Formula & Symmetry & System & Functional & Remark & Result & experimental value \\
\hline
Al$_3$In$_5$P$_7$As & #8 & lead substituting for indium (Pb$_{\mathrm{In}}$) (site 1 of 4), dopant: Pb, 10% & PBEsol & - & calculated widest gap in the density of states around E$_F$ 0.347 eV; calculated HOMO-LUMO energy gap ΔE$_{HL}$ 0.000 eV & - \\
ordered Mg$_{0.75}$Zn$_{0.25}$O & #221 & neutral vacancy on the magnesium sublattice (V$_{\mathrm{Mg}}$), supercell of 32 atoms & PBE & doubtful: the moment doesn't fit the electron count, so bands are partly filled on this k-mesh & calculated widest gap in the density of states around E$_F$ 2.565 eV; calculated HOMO-LUMO energy gap ΔE$_{HL}$ 0.000 eV & - \\
BST50 & #160 & chlorine substituting for oxygen (Cl$_{\mathrm{O}}$) (6-fold site), 1 of 18 replaced & PBEsol & - & calculated widest gap in the density of states around E$_F$ 1.872 eV; calculated HOMO-LUMO energy gap ΔE$_{HL}$ 0.000 eV & Ba0.5Sr0.5TiO3 (alloy, Pm-3m): optical gap = 3.2 eV (film, spin-coated at 8000 rpm on Si(100), annealed 850 C, reflectance Tauc plot) \\
Si$_2$P$_2$O & #36 & neutral vacancy on the phosphorus sublattice (V$_{\mathrm{P}}$), supercell of 30 atoms & mBJ & - & calculated widest gap in the density of states around E$_F$ 1.368 eV; calculated HOMO-LUMO energy gap ΔE$_{HL}$ 0.000 eV & - \\
α-aluminum fluoride & - & gallium substituting for aluminum (Ga$_{\mathrm{Al}}$), 1 of 8 replaced & HSE06@PBE & - & calculated widest gap in the density of states around E$_F$ 9.647 eV; calculated HOMO-LUMO energy gap ΔE$_{HL}$ 9.647 eV & undoped AlF3 (R-3c): band gap = 11.0 eV (approximate value) \\
ordered Sn$_{0.75}$Si$_{0.25}$C & #215 & neutral antisite silicon on the tin sublattice (Si$_{\mathrm{Sn}}$), supercell of 32 atoms & PBE+D3 & - & calculated widest gap in the density of states around E$_F$ 1.680 eV; calculated HOMO-LUMO energy gap ΔE$_{HL}$ 1.680 eV & - \\
B$_2$NP & #156 & - & PBE & - & calculated widest gap in the density of states around E$_F$ 0.438 eV; calculated HOMO-LUMO energy gap ΔE$_{HL}$ 0.438 eV & - \\
Pb4S2SeTe & Cm & As substituting for S (site 2 of 2), 12.5% As & PBE & doubtful & calculated widest gap in the density of states around E$_F$ 0.590 eV; calculated HOMO-LUMO energy gap ΔE$_{HL}$ 0.000 eV & - \\
ordered Mg$_{0.5}$Cd$_{0.5}$Te & #160 & aluminum substituting for cadmium (Al$_{\mathrm{Cd}}$), 1 of 7 replaced & r2SCAN & - & calculated widest gap in the density of states around E$_F$ 1.707 eV; calculated HOMO-LUMO energy gap ΔE$_{HL}$ 0.000 eV & - \\
silicon carbide & #156 & nitrogen substituting for carbon (N$_{\mathrm{C}}$) (site 3 of 5), 1 of 20 replaced & HSEsol & - & calculated widest gap in the density of states around E$_F$ 1.943 eV; calculated HOMO-LUMO energy gap ΔE$_{HL}$ 0.000 eV & undoped SiC (4H polytype, P63mc): band gap = 3.26 eV \\
MgZnO2 & R3m & neutral O vacancy (next to 3 Mg and 1 Zn), 28-atom cell & HSE06@PBE & - & calculated widest gap in the density of states around E$_F$ 2.652 eV; calculated HOMO-LUMO energy gap ΔE$_{HL}$ 2.652 eV & MgZnO2 (alloy, P63mc): band gap = 4.5 eV (film) \\
ordered Sc$_{0.75}$In$_{0.25}$N & #12 & - & PBE0 & - & calculated widest gap in the density of states around E$_F$ 2.508 eV; calculated HOMO-LUMO energy gap ΔE$_{HL}$ 2.508 eV & - \\
Sn2SiGeO8 & Immm & neutral O vacancy (next to 1 Ge and 2 Sn), 24-atom cell & LDA & doubtful & calculated widest gap in the density of states around E$_F$ 0.307 eV & - \\
Al$_4$PAs$_2$Sb & #111 & selenium substituting for phosphorus (Se$_{\mathrm{P}}$), 1 of 4 replaced & PBEsol+D3(BJ) & - & calculated widest gap in the density of states around E$_F$ 0.504 eV; calculated HOMO-LUMO energy gap ΔE$_{HL}$ 0.000 eV & - \\
β-gallium oxide & #12 & neutral vacancy on the gallium sublattice (V$_{\mathrm{Ga}}$) (6-fold site), supercell of 30 atoms & PBE+D3(BJ) & - & calculated widest gap in the density of states around E$_F$ 2.181 eV; calculated HOMO-LUMO energy gap ΔE$_{HL}$ 0.052 eV & undoped Ga2O3 (β, C2/m): band gap = 4.7 eV \\
ReNa$_5$O$_6$ & #12 & - & HSEsol & - & calculated widest gap in the density of states around E$_F$ 3.380 eV; calculated HOMO-LUMO energy gap ΔE$_{HL}$ 3.380 eV & - \\
ZrHfSi$_2$O$_8$ & #82 & neutral vacancy on the silicon sublattice (V$_{\mathrm{Si}}$) (site 2 of 2), supercell of 60 atoms & HSE06 & - & calculated widest gap in the density of states around E$_F$ 3.128 eV; calculated HOMO-LUMO energy gap ΔE$_{HL}$ 2.544 eV; total spin magnetic moment of the cell 4 Bohr magnetons; largest on-site spin moment 0.758 Bohr magnetons & - \\
bridgmanite (MgSiO3) & Pnma & neutral Si vacancy, 40-atom cell & PBEsol & - & calculated widest gap in the density of states around E$_F$ 5.604 eV; calculated HOMO-LUMO energy gap ΔE$_{HL}$ 0.000 eV & undoped MgSiO3 (enstatite, Pbca): band gap = 8.8 eV (300 K, normal-incidence specular reflectance) \\
Al$_3$Na$_7$O$_8$ & #2 & - & HSE06+D3(BJ) & - & calculated widest gap in the density of states around E$_F$ 4.525 eV; calculated HOMO-LUMO energy gap ΔE$_{HL}$ 4.525 eV & - \\
InScO$_3$ & #194 & neutral antisite scandium on the indium sublattice (Sc$_{\mathrm{In}}$), supercell of 30 atoms & HSE06 & - & calculated widest gap in the density of states around E$_F$ 3.880 eV; calculated HOMO-LUMO energy gap ΔE$_{HL}$ 3.880 eV & - \\
GaInAg$_2$O$_4$ & #10 & neutral vacancy on the gallium sublattice (V$_{\mathrm{Ga}}$), supercell of 32 atoms & PBE+D3(BJ) & doubtful & calculated widest gap in the density of states around E$_F$ 0.974 eV; calculated HOMO-LUMO energy gap ΔE$_{HL}$ 0.000 eV & - \\
ordered ZnTe$_{0.25}$Se$_{0.75}$ & #215 & neutral antisite zinc on the selenium sublattice (Zn$_{\mathrm{Se}}$), supercell of 32 atoms & mBJ & - & calculated widest gap in the density of states around E$_F$ 1.769 eV; calculated HOMO-LUMO energy gap ΔE$_{HL}$ 1.769 eV & - \\
ordered Ge$_{0.5}$Si$_{0.5}$O$_2$ & #14 & neutral vacancy on the oxygen sublattice (V$_{\mathrm{O}}$) (next to 2 Ge and 1 Si), supercell of 36 atoms & PBE0@PBE & - & calculated widest gap in the density of states around E$_F$ 4.715 eV; calculated HOMO-LUMO energy gap ΔE$_{HL}$ 4.715 eV & - \\
In$_2$Sc$_5$N$_7$ & #12 & - & PBE0 & - & calculated widest gap in the density of states around E$_F$ 2.684 eV; calculated HOMO-LUMO energy gap ΔE$_{HL}$ 2.684 eV & - \\
Cd$_3$S$_2$Se & #156 & - & PBE & - & calculated widest gap in the density of states around E$_F$ 0.630 eV; calculated HOMO-LUMO energy gap ΔE$_{HL}$ 0.630 eV & - \\
Mg3SSeTe & P3m1 & Cd at the Mg position (next to 1 S and 3 Se), substituted fraction x = 1/12 & PBE & - & calculated widest gap in the density of states around E$_F$ 1.255 eV; calculated HOMO-LUMO energy gap ΔE$_{HL}$ 1.255 eV & - \\
TaAlPb$_2$O$_6$ & #123 & - & r2SCAN+rVV10 & - & calculated widest gap in the density of states around E$_F$ 1.902 eV; calculated HOMO-LUMO energy gap ΔE$_{HL}$ 1.902 eV & - \\
molybdenum diselenide & - & isolated sheet & HSE03 & - & calculated widest gap in the density of states around E$_F$ 1.962 eV; calculated HOMO-LUMO energy gap ΔE$_{HL}$ 1.962 eV & - \\
AlGa$_2$N$_3$ & #36 & neutral antisite aluminum on the gallium sublattice (Al$_{\mathrm{Ga}}$) (site 2 of 2), supercell of 24 atoms & HSE06@PBE & - & calculated widest gap in the density of states around E$_F$ 4.087 eV; calculated HOMO-LUMO energy gap ΔE$_{HL}$ 4.087 eV & AlGa2N3 (alloy, P63mc): band gap = 4.09 eV (film, photoluminescence peak) \\
tungsten trioxide & #59 & niobium substituting for tungsten (Nb$_{\mathrm{W}}$), -1% biaxial strain in the (100) plane, 1/8 doping & HSE03 & doubtful: the moment doesn't fit the electron count, so bands are partly filled on this k-mesh & calculated widest gap in the density of states around E$_F$ 1.688 eV; calculated HOMO-LUMO energy gap ΔE$_{HL}$ 0.000 eV; total spin magnetic moment of the cell 0.500 Bohr magnetons; largest on-site spin moment 0.079 Bohr magnetons & undoped WO3 (monoclinic, P21/c): band gap = 2.8 eV \\
Ta$_2$HfMgO$_8$ & #3 & neutral hydrogen at an interstitial site (H$_{\mathrm{i}}$), supercell of 24 atoms & PBEsol & - & calculated widest gap in the density of states around E$_F$ 3.386 eV; calculated HOMO-LUMO energy gap ΔE$_{HL}$ 0.000 eV & - \\
ordered SnSe$_{0.5}$S$_{1.5}$ & - & neutral vacancy on the sulfur sublattice (V$_{\mathrm{S}}$) in a sheet, supercell of 36 atoms & HSE06 & - & calculated widest gap in the density of states around E$_F$ 1.081 eV; calculated HOMO-LUMO energy gap ΔE$_{HL}$ 1.081 eV & - \\